First-principles data

HSEsol predicts that the (100) facet of rutile-type SiO2 (10.5 Å thick layer) has a calculated lowest direct bandgap of 6.612 eV. Measurements on bulk SiO2 (P42/mnm) find an optical gap of 8.75 eV (single crystal, 290 K, optical absorption threshold).
PBE0@PBE predicts that a free-standing 2D crystal of orthorhombic Sb2S2BrI [Pmn21, #31] (1L nanosheet) (remark: doubtful: the step to a band edge, which was taken from another method's bands, may not hold here) has a calculated lowest direct bandgap of 3.323 eV.
HSE03 gives a free-standing 2D crystal of trigonal Pt4SeS7 [P3m1, #156] (3L) a calculated lowest direct bandgap of 1.279 eV.
PBE+D3(BJ) gives a free-standing 2D crystal of trigonal InGaS2 [P-3m1, #164] (3L) a calculated lowest direct bandgap of 1.311 eV.
HSE03 gives the (11-20) facet of rhombohedral GaAl4P5 [R3m, #160] (5.8 Å thick layer) a calculated lowest direct bandgap of 0.924 eV.
HSE gives trigonal CsRbTiF6 [P3m1, #156] a calculated lowest direct bandgap of 7.142 eV.
HSE gives trigonal ScAlN2 [P3m1, #156] a calculated lowest direct bandgap of 4.494 eV.
HSE06@PBE predicts that hexagonal NaBaBi [P-62m, #189] has a calculated lowest direct bandgap of 0.966 eV.
HSE06@PBE gives a (110) film of CdS (about 15 Å thick, with Te for the outermost S) a calculated lowest direct bandgap of 1.328 eV.
PBE+D3(BJ) predicts that the (11-20) surface of In2PAs [R3m] (10.6 Å film) has a calculated lowest direct bandgap of 1.040 eV.
HSE06@PBE gives rhombohedral K4HgP2 [R-3m, #166] a calculated lowest direct bandgap of 1.740 eV.
HSE06@PBE predicts that monoclinic Hf2ZrS4Se2 [C2/m, #12] has a calculated lowest direct bandgap of 1.834 eV.
BLYP+D3 gives the (010) surface of ZnAs [Pbca] (11.0 Å film) a calculated lowest direct bandgap of 0.927 eV.
HSE predicts that a free-standing 2D crystal of orthorhombic WMo3O12 [Amm2, #38] (1L nanosheet) has a calculated lowest direct bandgap of 1.979 eV.
HSEsol predicts that wurtzite InAs [P63mc, #186] has a calculated lowest direct bandgap of 0.337 eV. Experimentally, InAs (wurtzite, P63mc) has a band gap of 0.44 eV (nanostructure, 300 K, polarized photocurrent spectroscopy).
GGA-PBE gives the (100) surface of CsO3Cl [Pmn21] (16.4 Å film) a calculated lowest direct bandgap of 5.293 eV.
r²SCAN predicts that the (100) facet of orthorhombic Ta2O5 [Pmmn, #59] (9.7 Å thick layer) has a calculated lowest direct bandgap of 2.788 eV. As measured, bulk Ta2O5 (Amm2) has a band gap of 4.0 eV (powder, diffuse reflectance).
HSE06@PBE predicts that the (111) facet of c-Si (film thickness: 6.3 Å, termination: H) has a calculated lowest direct bandgap of 2.773 eV. In experiments on bulk Si (crystalline silicon, Fd-3m), the smallest direct gap is 3.35 eV (E0' transition).
HSE predicts that a free-standing 2D crystal of trigonal PtS2 [P-3m1, #164] (2L) has a calculated lowest direct bandgap of 1.946 eV.
HSE06@PBE predicts that Ga2Al3As3Sb2 [Cm] has a calculated lowest direct bandgap of 1.000 eV.
HSE06@PBE predicts that the (100) facet of tetragonal HfZrO4 [I-4m2, #119] (4.0 Å thick layer) has a calculated lowest direct bandgap of 6.608 eV.
GGA-PBE predicts that the (111) surface of SrH2 [Fm-3m] (6.8 Å film) has a calculated lowest direct bandgap of 3.184 eV.
GGA-PBEsol predicts that the (010) surface of KCNS [Pbcm] (9.9 Å film) has a calculated lowest direct bandgap of 4.221 eV.
HSE06@PBE gives a free-standing 2D crystal of monoclinic WMoSe4 [C2/m, #12] (1L nanosheet) a calculated lowest direct bandgap of 2.081 eV. In the lab, bulk WMoSe4 (alloy, P63/mmc) shows a smallest direct gap of 1.6 eV (80 K, reflectance).
HSE06@PBE gives monoclinic InGaSeTe [Cm, #8] a calculated lowest direct bandgap of 0.836 eV.
PBE+D3 gives hexagonal Na6SbBi [P-6m2, #187] (remark: doubtful: the gap is so narrow that the bands may be crossed or inverted) a calculated lowest direct bandgap of 0.017 eV.
HSE gives the (100) facet of tetragonal NaCuSe [P4/nmm, #129] (10.1 Å thick layer) a calculated lowest direct bandgap of 1.112 eV.
DFT-LDA predicts that a free-standing 2D crystal of rhombohedral GeSb2Se4 [R3m, #160] (1L nanosheet) (remark: doubtful: the gap is so narrow that the bands may be crossed or inverted) has a calculated lowest direct bandgap of 0.438 eV.
HSE06@PBE predicts that the (100) surface of MgCd2S3 [Pmn21] (6.1 Å film) has a calculated lowest direct bandgap of 3.149 eV.
GGA-PBE predicts that the (001) facet of orthorhombic Sc2InN3 [Immm, #71] (14.5 Å thick layer) has a calculated lowest direct bandgap of 0.400 eV.
HSE06@PBE predicts that the (110) facet of chalcopyrite AgInTe2 (4.6 Å thick layer) has a calculated lowest direct bandgap of 2.213 eV. When bulk AgInTe2 (I-42d) is measured, the smallest direct gap is 1.12 eV (300 K, absorption).
HSEsol predicts that a sheet of O1-NiO2 [P-3m1] (1 layer) has a calculated lowest direct bandgap of 3.140 eV.